At the GGA-PBEsol level, LaPd2Ga3 [P6/mmm, no. 191] shows a unit-cell edge length a of 5.393 angstrom, a cell parameter along the c axis of 4.267 angstrom, a theoretical density of 8.667 g/cm3 and a mean nearest-neighbour (NN) spacing of 2.720 angstrom. Measurements on it find a = 5.444, c = 4.276 Å (diffraction).

According to BLYP, SiO2 [Fddd, no. 70] (+1% biaxial strain in the (001) plane) has an effective mass of electrons of 0.65 m₀. Measurements on SiO2 (amorphous) find an electron mass of 0.5 m_e (film, tunnelling effective mass, thermally grown thin oxide, Fowler-Nordheim tunnelling).

According to GFN1-xTB (tight binding), CuAu-type In0.5Ga0.5P (remark: without LO-TO splitting) has a highest-frequency Γ mode without LO–TO splitting of 334 1/cm. In experiments on In0.5Ga0.5P (alloy, F-43m), the highest zone-centre phonon is 372 cm⁻¹ (infrared transmission).

According to GGA-PBE, BaZnFeH6 [F-43m, no. 216] (remark: doubtful) has a harmonic mean of the directional hole effective masses of 7.274 m₀.

At the MS2 level, SnC [P63mc, no. 186] shows a calculated Eg^dir of 0.833 eV.

At the HSE06@PBE level, CaFCl [P63/mmc, no. 194] (-1% biaxial strain in the (11-20) plane) shows a calculated Eg^dir of 7.194 eV.

At the r²SCAN level, HfSi3C2Ge2 [Pm, no. 6] shows a mean distance d_avg of the 3 nearest atoms from the Hf site of 2.190 angstrom.

According to SevenNet-l3i5 (machine-learned potential), CoCuAl [Pm, no. 6] (at 7.5 GPa) has a cell volume per atom of 11.6 Å³/atom.

According to LDA, MgZn5Se6 [P3m1, no. 156] (-0.8% biaxial strain in the (10-10) plane) has a cell volume per atom of 22.1 Å³/atom.

According to PET-MAD-S 1.6 (machine-learned potential), B5N2As3 [Imm2, no. 44] has a ΔEf of -0.04 eV atom⁻¹.

According to r²SCAN, HfTe2 [P-3m1, no. 164] (+3.6% biaxial strain in the (0001) plane) has a D(E) averaged from about 0.2 eV below to about 0.2 eV above EF of 0.131 states/eV per atom.

At the GFN1-xTB (tight binding) level, SiGe [P-3m1] (remark: without LO-TO splitting) shows a highest-frequency Γ mode without LO–TO splitting of 439 1/cm. Experimentally, Si0.5Ge0.5 (diamond-type random alloy, Fd-3m) has a highest zone-centre phonon of 490 cm⁻¹ (film, 300 K, Raman scattering).

According to BLYP, Pd6Ge2Si [P-6, no. 174] (+1% biaxial strain in the (0001) plane) has a D(E) averaged from about 0.2 eV below to about 0.2 eV above EF of 0.218 states/eV per atom.

According to GGA-PBE, rock-salt SrTe [Fm-3m, no. 225] (+1.6% biaxial strain in the (001) plane) (remark: without LO-TO splitting) has a highest-frequency Γ mode without LO–TO splitting of 126 1/cm.

At the GGA-PBEsol level, Ti2Ru4IrAl3 [P4mm, no. 99] (-1.6% biaxial strain in the (001) plane) shows a cell volume per atom of 13.3 Å³/atom.

At the GGA-PBE level, a two-dimensional crystal of HfZrS2Se2 (+0.75% biaxial strain in its plane) shows an E_strained − E_unstrained of 1.155 meV/atom and an average in-plane stress (tensile positive) of 0.620 N/m.

According to HSE06@PBE, B-Nb2O5 [C2/c] has a calculated energy gap of 4.56 eV. Measurements on Nb2O5 (phase not stated) find a band gap of 3.4 eV (approximate).

According to LDA, HfSnS4 [P-3m1, no. 164] has a cell volume per atom of 21.2 Å³/atom.

According to PBE+D3(BJ)-ATM, K2WCl6 [Fm-3m, no. 225] (at 1 GPa) has a cell volume per atom of 24.6 Å³/atom.

At the GGA-PBEsol level, YAlO3 [R-3c, no. 167] shows a ΔE relative to Imma of 2.19 meV/atom.

According to revTPSS, Ni3Cu5 [P2/m, no. 10] (remark: doubtful) has a D(E) averaged from about 0.2 eV below to about 0.2 eV above EF of 0.843 states/eV per atom.

According to SevenNet-0 (machine-learned potential), Ba2FeNbO6 [Amm2, no. 38] (-1.6% biaxial strain in the (001) plane) has an E_strained − E_unstrained of 5.699 meV/atom and an average in-plane stress (tensile positive) of -4.169 GPa.

According to PBE+D3, CsNaH2O2 [Pm, no. 6] has an effective mass of electrons of 0.49 m₀.

At the PBE+D3(BJ) level, Sc2Bi2Se3 [R-3m] shows a unit-cell edge length a of 3.690 angstrom, a cell parameter along the c axis of 46.38 angstrom, a theoretical density of 6.785 g/cm3 and a mean nearest-neighbour (NN) spacing of 2.766 angstrom.

At the GGA-PBE level, Li7Ag2N3 [R-3m, no. 166] shows a theoretical density of 3.589 g/cm3, a mean nearest-neighbour (NN) spacing of 2.057 angstrom, a unit-cell edge length a of 6.338 angstrom, a cell parameter along the c axis of 12.22 angstrom and a mean distance d_avg of the 2 nearest atoms from the Ag site of 2.094 angstrom.

At the GGA-PBE level, MgZn2O3 [Cmc21, no. 36] (-3% biaxial strain in the (001) plane) shows a calculated energy gap of 1.31 eV. In the lab, MgZn2O3 (alloy, P63mc) shows a band gap of 3.99 eV (film, optical transmission).

According to GGA-PBEsol, Li2HCl [R-3m, no. 166] (+1% uniaxial strain along [1-100]) (remark: without LO-TO splitting) has a highest-frequency Γ mode without LO–TO splitting of 744 1/cm.

At the MACE-MPA-0+D3(BJ) (machine-learned potential) level, SnMgGe2N4 [Cm] shows a cell volume per atom of 13.3 Å³/atom.

At the MACE-MPA-0 (machine-learned potential) level, GaTaTe4 [P2/m, no. 10] (remark: doubtful: it includes the strain energy of another functional's geometry) shows a ΔEf of -0.22 eV atom⁻¹.

According to GGA-PBE, CsAu3Se2 [P-3m1] has a calculated energy gap of 2.18 eV.

According to GGA-PBEsol, LaGe2 [P6/mmm, no. 191] has a theoretical density of 6.776 g/cm3, a mean nearest-neighbour (NN) spacing of 2.786 angstrom, a unit-cell edge length a of 4.395 angstrom, a cell parameter along the c axis of 4.162 angstrom and a mean distance d_avg of the 3 nearest atoms from the Ge site of 2.538 angstrom. Measurements on LaGe2 (α-ThSi2 type, I41/amd) find a density of 7.059 g/cm³ (pycnometric).

At the r²SCAN level, Ta3Ni4 [R-3, no. 148] shows a D(E) averaged from about 0.4 eV below to about 0.4 eV above EF of 0.904 states/eV per atom.